{"formula": "Al3GaO6", "sg": "Cm", "case": "-4.5% biaxial strain in the (010) plane, other dimensions held", "xc": "PBE+D3(BJ)", "mean electron effective mass [electron masses]": 0.39}
{"formula": "PTaO4", "sg": "Cmmm", "xc": "DFT (PBE)", "theoretical band gap [eV]": 0.00}
{"formula": "hafnium titanate", "sg": "P-4m2", "experiment": "HfTiO4 (orthorhombic alpha-PbO2 type, disordered, Pbcn): formation enthalpy -2034 kJ/mol (powder, 298 K, oxide-melt solution calorimetry with tabulated oxide enthalpies)", "xc": "PW91", "remark": "doubtful: it includes the strain energy of another functional's geometry", "formation energy [eV per atom]": -3.17}
{"formula": "NbTaN2", "sg": "P-6m2", "case": "uniaxial strain ∥ [1-100]: +2.4%", "xc": "DFT (PBE)", "density of states within about 0.2 eV of the Fermi level [states/eV per atom]": 0.068, "energy relative to the unstrained cell [meV/atom]": 10.06, "uniaxial stress, positive in tension [GPa]": 12.19}
{"formula": "Na2NiTiO4", "sg": "P2/m", "xc": "DFT (PBE)", "volume [Å³ per atom]": 10.7}
{"formula": "cubic perovskite lead(II) titanate", "case": "initial space group: Pm-3m", "experiment": "PbTiO3 (P4mm): formation enthalpy -2.4765 eV/atom (298 K)", "xc": "DFT-LDA", "formation energy [eV per atom]": -2.57}
{"formula": "zincblende SiGe", "sg": "F-43m", "xc": "revPBE", "theoretical smallest direct gap [eV]": 1.361}
{"formula": "Ru2Ge3", "sg": "P-4c2", "case": "+0.75% biaxial strain in the (001) plane", "experiment": "unstrained Ru2Ge3 (P-4c2): volume 14.76 Å³/atom (diffraction)", "xc": "SevenNet-0 (machine-learned potential)", "volume [Å³ per atom]": 15.8}